Calculated properties

formula, space group, case, theory, remark, result, expt.
cubic perovskite barium titanium oxide, -, +3% biaxial strain in the (001) plane, PET-OMAD-S (machine-learned potential), -, volume 13.1 Å^3/atom, unstrained BaTiO3 (Pm-3m): volume = 12.86 Å³/atom (diffraction)
SnPbSeTe, R3m, -, PW91, doubtful: it includes the strain energy of another functional's geometry, formation enthalpy -0.42 eV/atom, -
CuIn₄, "I4/mmm, #139", -, SevenNet-l3i5 (machine-learned potential), -, volume 23.8 Å^3/atom, -
ordered HgS₀.₅Se₀.₅, "Cm, #8", -, DFT (LDA), doubtful: it includes the strain energy of another functional's geometry, formation enthalpy -0.18 eV/atom, -
Si₅C₃Ge₂, "Imm2, #44", at 3 GPa, GFN1-xTB (tight binding), doubtful: it relaxed to a cell whose proportions differ from the given one's by over 8%, volume 15.3 Å^3/atom, -
CrMoO₆, -, "2D form, +1% biaxial strain in its plane", rSCAN, -, electron effective mass m* 1.13 m0, -
beta-silicon nitride, -, started as P63/m, DFT-PBE, doubtful: it includes the strain energy of another functional's geometry, ΔE (vs. I4̄3d phase) -99.20 meV/atom, -
RbFeTe2, C2/c, +0.75% biaxial strain in the (100) plane, DFT-PBE, doubtful, electron effective mass m* 2.42 m0, -
La₃YO₆, "P3m1, #156", -0.5% biaxial strain in the (0001) plane, DFT-PBE, -, strain component in the direction normal to (0001) 0.616 %, -
ordered W₀.₅Mo₀.₅SSe, "Pm, #6", -1% biaxial strain in the (001) plane, DFT-r2SCAN, -, calculated Eg (direct) 1.261 eV, "W0.5Mo0.5SSe (alloy, P63/mmc): optical gap = 1.74 eV (nanostructure, UV-Vis absorbance)"
InSbSe₂Te, "R3m, #160", on the lattice of BiSbSe2Te, PBEsol+D3, without LO-TO splitting, maximum zone-center phonon frequency (no LO-TO splitting) 185 cm⁻¹, -
Al₃PAs₂, "P3m1, #156", "+2.4% biaxial strain in the (0001) plane, other dimensions held", DFT-r2SCAN, -, "elastic strain energy 15.03 meV/atom; average in-plane normal stress (+ tensile, − compressive) 4.364 GPa", -
InAlP2, P3m1, -, GW (G0W0@PBE), -, calculated Eg (direct) 2.312 eV, "Al0.5In0.5P (alloy, F-43m): smallest direct gap = 2.69 eV (film, 5 K)"
rutile titania, -, -3% biaxial strain in the (001) plane, DFT-r2SCAN, -, volume 10.0 Å^3/atom, unstrained TiO2 (P42/mnm): volume = 10.39 Å³/atom (diffraction)
InGa₂As₃, "P3m1, #156", -, DFT-PBE, doubtful, stiffness matrix element C44 29.27 GPa; Voigt-Reuss-Hill Poisson ratio ν_VRH 0.268; Vickers hardness (empirical model) 4.573 GPa; polycrystalline longitudinal elastic wave velocity vl 4.305 km/s; isotropic aggregate VS 2.424 km/s; Debye temperature from elastic constants 272.0 K, -
Hf₂ZrNbO₈, "Amm2, #38", -, DFT-PBEsol, -, volume 10.8 Å^3/atom, -
TmCo₃Ge, "P4/nmm, #129", -, DFT-PBE, -, volume 15.0 Å^3/atom, -
γ-TaNO, -, "+1.6% biaxial strain in the (001) plane, other dimensions held", DFT-r2SCAN, doubtful, mh* (harmonic average over directions) 1.324 m0, -
ordered Ga₀.₅Al₀.₅As₀.₅Sb₀.₅, "R3m, #160", +0.8% biaxial strain in the (0001) plane, MACE-MPA-0 (machine-learned potential), without LO-TO splitting, maximum zone-center phonon frequency (no LO-TO splitting) 297 cm⁻¹, -
Al2CS, P3m1, -1.6% biaxial strain in the (11-20) plane, DFT-PBEsol, -, unit-cell edge length a 3.401 Å; cell parameter along the c axis 5.930 Å; volumetric mass density 2.708 g/cm^3; average distance from each atom to its closest neighbor 2.023 Å; shortest bond length from Al to its first coordination sphere 1.897 Å; longest Al–X distance (X = first-shell neighbor) 2.009 Å, -
SnMoSe₃Te, -, 2D form, DFT-PBEsol, -, formation enthalpy -0.17 eV/atom, -
Mg₃Ir, "P6₃/mmc, #194", -, PET-OMAD-S (machine-learned potential), without LO-TO splitting, maximum zone-center phonon frequency (no LO-TO splitting) 377 cm⁻¹, -
ordered Sn₀.₅Si₀.₅O₂, "Cmmm, #65", -2% biaxial strain in the (001) plane, DFT (LDA), -, volume 9.4 Å^3/atom, -
LiVO₂, "R3̄m, #166", -2% uniaxial strain along [0001], DFT-PBEsol, -, average strain perpendicular to the loading direction 0.414 %, -